Task: estimate the SOGGA result for trigonal CdZn4Te5 (P3m1).
Answer: calculated smallest direct gap 0.938 eV

Q: What does PET-MAD-S 1.6 (machine-learned potential) give for TaPtAl (F-43m)?
A: The lowest optical phonon at the zone centre (negative if imaginary) is 173.1 cm⁻¹, the mean lattice thermal conductivity at 300 K is 33.41 W/(m K) and the mean lattice thermal conductivity at 300 K with a single isotope of each element is 33.66 W/(m K).

Q: What does DFT-PBEsol give for MgPd5 (Cmmm) (at 4.5 GPa) (remark: without LO-TO splitting)?
A: The top optical phonon is 286 cm-1.

Task: estimate the DFT-r2SCAN result for tetragonal Sr2ZnO2Cl2 (I4/mmm) (remark: without LO-TO splitting).
Answer: top optical phonon 501 cm-1

Q: What does SevenNet-l3i5 (machine-learned potential) give for rhombohedral K2SnTeO6 (R3)?
A: The elastic constant C44 is 19.67 GPa, the Poisson's ratio (Hill average) is 0.291, the longitudinal speed of sound in a polycrystal is 4.784 km/s, the transverse speed of sound in a polycrystal is 2.595 km/s and the elastic Debye temperature is 340.5 K.

Q: What does MACE-MPA-0 (machine-learned potential) give for rhombohedral TlAsS2 (R3m) (remark: without LO-TO splitting)?
A: The top optical phonon is 254 cm-1.

Task: estimate the HSE06+D3 result for orthorhombic LiO2Cl (Cmcm) (at 1 GPa).
Answer: volume 13 Å³/atom
Experimentally, LiO2Cl (P42/ncm) at ambient pressure has a volume of 14.35 Å³/atom (293 K, diffraction).

Q: What does DFT (LDA) give for orthorhombic In3B2As5 (Imm2)?
A: The energy of formation is 0.1 eV/atom.

Q: What does DFT-r2SCAN give for monoclinic Cd2Pb2BiAs3 (C2)?
A: The lowest optical phonon at the zone centre (negative if imaginary) is 29.72 cm⁻¹.

Task: estimate the DFT-HSE06 result for cubic HgBe3Se4 (P-43m).
Answer: density 5.682 g/cm³, mean distance to the nearest neighbour 2.317 Å, lattice constant a 5.416 Å and mean distance from the Be site to its 4 nearest neighbours 2.281 Å

Task: estimate the DFT (LDA) result for rhombohedral zinc silicon nitride (R-3m) (remark: without LO-TO splitting).
Answer: top optical phonon 747 cm-1

Q: What does DFT-r2SCAN give for cubic NbFeCoSi (F-43m)?
A: The net moment is 0.5 μB/atom.

Q: What does DFT-HSE06 give for tetragonal bismuth oxyselenide (I4/mmm) (-3% biaxial strain in the (110) plane)?
A: The calculated band gap is 1.1 eV.

Task: estimate the MS-B86bl result for In3Al3P5Sb (P3m1).
Answer: energy of formation -0.3 eV/atom

Task: estimate the HISS result for cubic MgAuIn (F-43m).
Answer: density of states within about 0.2 eV of the Fermi level 0.339 states/eV per atom, mean Fermi velocity 12.60 10⁵ m/s, shear modulus (Hill average) 21.62 GPa, Young's modulus (Hill average) 58.90 GPa, elastic constant C11 98.49 GPa and elastic constant C12 57.63 GPa

Q: What does DFT-r2SCAN give for tetragonal MgZn4Se5 (I-4m2) (-4.5% biaxial strain in the (001) plane) (remark: without LO-TO splitting)?
A: The top optical phonon is 365 cm-1.